CaPbSn2O6 [Pmm2, no. 25]; B3LYP; computed band gap Eg 2.97 eV
Ba4HfO6 [R-3c, no. 167]; DFT-r2SCAN; computed band gap Eg 3.55 eV
HFeS2 [P-1, no. 2], at a pressure of 6 GPa; DFT (LDA); computed band gap Eg 0.00 eV
GeYSb3Te7 [P3m1, no. 156]; HSE06@PBE; computed band gap Eg 0.63 eV
TiTaCo6 [P4/mmm]; DFT-r2SCAN; computed band gap Eg 0.00 eV
NiCu5 [C2/m, no. 12], biaxial ε∥ = -1%, (001) plane; DFT (LDA); computed band gap Eg 0.00 eV
SnPt2ReS8 [Cm]; rVV10; computed band gap Eg 0.00 eV
SnGe [F-43m]; revPBE; computed band gap Eg 0.00 eV
CdPSe3 [R-3, no. 148], +2% biaxial strain parallel to (0001), zero out-of-plane strain; HSE06@PBE; computed band gap Eg 1.83 eV [expt.: unstrained CdPSe3 (R-3): band gap 2.29 eV]
AlN (aluminum nitride), at a pressure of 3 GPa; GW (G₀W₀@PBEsol); computed band gap Eg 5.74 eV [expt.: AlN (adamantine, P63mc) at ambient pressure: band gap 6.2 eV (300 K)]
LiNbO2 (lithium niobite) [P63/mmc, no. 194], biaxial ε∥ = +3%, (0001) plane; PBE0@PBE; computed band gap Eg 2.79 eV
CdHfAs2O8 [I-4m2, no. 119]; DFT-PBEsol; computed band gap Eg 2.78 eV